{"formula": "orthorhombic CaO3Ti", "sg": "Pnma, no. 62", "case": "+2% (001) biaxial strain", "xc": "DFT (r2SCAN)", "volume [Å³ per atom]": 11.5, "expt.": "unstrained CaO3Ti (Pnma): volume 11.17 Å³/atom (298 K, diffraction)"}
{"formula": "rhombohedral Bi", "sg": "R-3m, no. 166", "xc": "DFT (r2SCAN)", "volume [Å³ per atom]": 36.6, "expt.": "volume 35.07 Å³/atom (78 K, diffraction)"}
{"formula": "Fe2MnNi6Pt3", "sg": "Pmm2, no. 25", "xc": "DFT (PBEsol)", "volume [Å³ per atom]": 12.0}
{"formula": "AsGa2In3Sb4", "sg": "Imm2, no. 44", "xc": "DFT (PBEsol)", "volume [Å³ per atom]": 30.9}
{"formula": "Cd4SeTe3", "sg": "P-43m, no. 215", "case": "+3% (111) biaxial strain", "xc": "PBE+D3(BJ)", "volume [Å³ per atom]": 34.6}
{"formula": "Mg2Pb2S3Se", "sg": "P3m1, no. 156", "xc": "DFT (PBEsol)", "volume [Å³ per atom]": 28.7}
{"formula": "γ-InSe", "sg": "R3m, no. 160", "xc": "PBE+D4", "volume [Å³ per atom]": 29.5}
{"formula": "Mo5Ta3", "sg": "Pmmm, no. 47", "case": "-3% (010) biaxial strain", "xc": "EAM (force field)", "volume [Å³ per atom]": 15.8}
{"formula": "CIn2O", "sg": "P4/mmm, no. 123", "xc": "DFT (PBE)", "volume [Å³ per atom]": 13.8}
{"formula": "HfNbSi4", "sg": "F222, no. 22", "xc": "PET-OMat-S (machine-learned potential)", "volume [Å³ per atom]": 15.4}
{"formula": "Ga2Al2As3Bi", "sg": "Pm", "xc": "PET-OMat-S (machine-learned potential)", "volume [Å³ per atom]": 26.1}
{"formula": "RuSbS", "sg": "P21/c", "case": "+1.5% uniaxial strain along [010]", "xc": "PET-MAD-S 1.6 (machine-learned potential)", "volume [Å³ per atom]": 18.7}